Calculated properties

formula & symmetry & case & theory & remark & highest zone-center phonon [cm-1] & experimental value \\
\hline
monoclinic GeNi$_{2}$Si & P2$_{1}$/m & - & MACE-MPA-0 (machine-learned potential) & without LO-TO splitting & 355 & - \\
cubic In$_{2}$O (indium suboxide) & Pn$\bar{3}$m & - & DFT-r2SCAN & without LO-TO splitting & 326 & - \\
LiGaTaP3 & Ama2 & - & PET-MAD-S 1.6 (machine-learned potential) & without LO-TO splitting & 480 & - \\
4H-silver & P6$_{3}$/mmc & - & GFN1-xTB (tight binding) & without LO-TO splitting & 164 & - \\
Ga & Cmce & -2.4% biaxial strain in the (001) plane & RPBE & without LO-TO splitting & 223 & unstrained Ga (Cmce): highest zone-centre phonon 246 cm⁻¹ (Raman scattering) \\
trigonal Al$_{2}$As$_{6}$Ga$_{3}$In & P31m & +1.6% biaxial strain in the (0001) plane, other dimensions held & GFN1-xTB (tight binding) & without LO-TO splitting & 334 & - \\
trigonal Al$_{4}$GaInN$_{6}$ & P3m1 & - & SevenNet-0 (machine-learned potential) & without LO-TO splitting & 777 & - \\
BN (boron nitride) & - & nanosheet, -1.2% uniaxial strain along a shortest lattice vector & non-SCC DFTB+LJ (tight binding) & without LO-TO splitting & 1487 & - \\